Calculated properties

| compound | space group | case | functional | remark | result | measured |
|---|---|---|---|---|---|---|
| trigonal HfScN | #156 | (11-20) surface, thickness t = 8.0 Å | rMS-RPBEl | - | work function 3.05 eV | - |
| CsHSe | - | (100) film, about 10 Å thick (on the ordered crystal's own axes) | HSE06 | - | calculated band gap 3.55 eV | - |
| rhombohedral Al4NiLaGe2 | #166 | (10-10) surface, thickness t = 5.9 Å | r2SCAN | - | surface energy 1.47 J/m² | - |
| hexagonal PdLaAs | #194 | (11-20) surface, thickness t = 8.7 Å | HSE06 | doubtful: this k-mesh is coarse for a metal | electron affinity 3.15 eV | - |
| rhombohedral NiIr3B3 | #148 | - | PET-OMat-S (machine-learned potential) | - | formation energy -0.19 eV per atom | - |
| cubic Cu16AuAg3Hf4 | #215 | - | MACE-MPA-0 (machine-learned potential) | - | formation energy -0.17 eV per atom | - |
| ZnSnSb2 | I-42d | Mg substituting for Zn, 1 in 10 | HSE06 | - | calculated widest gap near the Fermi level 0.617 eV; calculated gap between filled and empty levels 0.617 eV | undoped ZnSnSb2 (I-42d): band gap = 0.4 eV |
| tetragonal PtMo4Ta5 | #123 | (110) surface, thickness t = 6.8 Å | HSE06 | doubtful: it includes the strain energy of another functional's geometry | surface energy 2.90 J/m² | - |
| monoclinic BeMgSe2 | #8 | substitutional As impurity at the Se site (As_Se) (next to 1 Be), 1/24 substitution | PBEsol | - | net spin moment of the cell 1 μB; largest spin moment on one atom 0.262 μB | - |
| hexagonal Ga3PdPt2Mg3 | #189 | (10-10) surface, thickness t = 18.1 Å | HSE06 | doubtful: it includes the strain energy of another functional's geometry | surface energy 1.24 J/m² | - |
| cubic CrW3 | #225 | substitutional Ni impurity at the Cr site (Ni_Cr), 1/8 substitution | SevenNet-l3i5 (machine-learned potential) | - | substitution energy 0.20 eV | - |
| tetragonal ordered In0.5Ga0.5Te | #140 | (101) surface, thickness t = 5.2 Å | PBEsol | - | ionization potential 4.64 eV | - |
| Al2PAs | I-42d | (110) surface, 7.9 Å film | PBEsol | - | surface energy 0.89 J/m² | - |
| tetragonal CdK2GeSe4 | #82 | (100) surface, thickness t = 3.8 Å | PBEsol | - | ionization potential 5.02 eV | - |
| Ti2RuNi2Al5 | P4/mmm | (110) surface, 4.1 Å film | HSE06 | - | net magnetic moment 0.21 μB per atom | - |
| Ga4Al2PAs5 | Pm | neutral Ga vacancy (site 2 of 4), 24-atom cell, from the pure elements | PBEsol+D3 | doubtful | formation energy 3.60 eV | - |
| tetragonal VCs2F4 | #139 | (001) surface, thickness t = 21.9 Å | PBEsol | not the ground state; doubtful: the result may have an error that comes from the set-up or the analysis | electron affinity 1.27 eV | - |
| hexagonal zirconium monoxide | #189 | substitutional Ag impurity at the Zr site (Ag_Zr) (6-fold site), 1/18 substitution | HSE06 | - | density of states within about 0.4 eV of the Fermi level 0.195 states/eV per atom | - |
| monoclinic ordered Sn0.5Ge0.5Se0.5Te0.5 | #9 | (010) surface, thickness t = 4.2 Å | PBEsol | - | electron affinity 3.97 eV | - |
| monoclinic Ga2InAsSb2 | #8 | (010) surface, thickness t = 8.6 Å | HSEsol | - | calculated smallest direct gap 1.431 eV | - |
| RbCuC2 | P42/mmc | Ba substituting for Rb, 1 in 8 | r2SCAN | - | lattice constant a 4.881 Å; lattice constant c 8.178 Å; mean distance from the doped site to its 8 nearest neighbours 3.069 Å; change in volume per atom -2.308 % | - |
| tetragonal Tl2PdNaF6 | #139 | (100) surface, thickness t = 11.9 Å | PET-MAD-S 1.6 (machine-learned potential) | - | surface energy 0.39 J/m² | - |
| rhombohedral ordered In0.6Al0.4P0.8Sb0.2 | #160 | (11-20) surface, thickness t = 4.1 Å | PBEsol | - | ionization potential 5.48 eV | - |
| cation-ordered wurtzite WZn3N4 | - | - | GAM | - | calculated widest gap near the Fermi level 2.666 eV; calculated gap between filled and empty levels 2.666 eV | band gap = 4.0 eV (powder, diffuse reflectance) |
| La4CSe3 | P2/c | (010) surface, 8.4 Å film | MS-PBEl | - | density of states within about 0.2 eV of the Fermi level 0.431 states/eV per atom | - |
| tetragonal Os2GdSi2 | #139 | (100) surface, thickness t = 8.3 Å | r2SCAN | - | work function 4.48 eV | - |
| LiInP2O7 | P21 | - | B1WC | - | calculated widest gap near the Fermi level 5.944 eV; calculated gap between filled and empty levels 5.944 eV | - |
| tetragonal Au4Ca5Ge | #123 | - | r2SCAN | - | formation energy -0.78 eV per atom | - |
| rhombohedral ZnCuBa2 | #160 | - | MACE-MPA-0 (machine-learned potential) | without LO-TO splitting | highest zone-center phonon frequency 121 cm⁻¹ | - |
| ordered MoSSe0.5Te0.5 | - | sheet | HSE06 | doubtful | ionization potential 5.50 eV | - |
| ordered SnS1.5Se0.5 | - | substitutional Sb impurity at the Se site (Sb_Se) in a sheet, 1/6 substitution | r²SCAN+D3(BJ)-ATM | doubtful | ionization potential 6.29 eV | - |
| Y2Sc2CSb2 | I4/mmm | neutral Y vacancy, 35-atom cell, from the pure elements | PBEsol | - | formation energy 2.28 eV | - |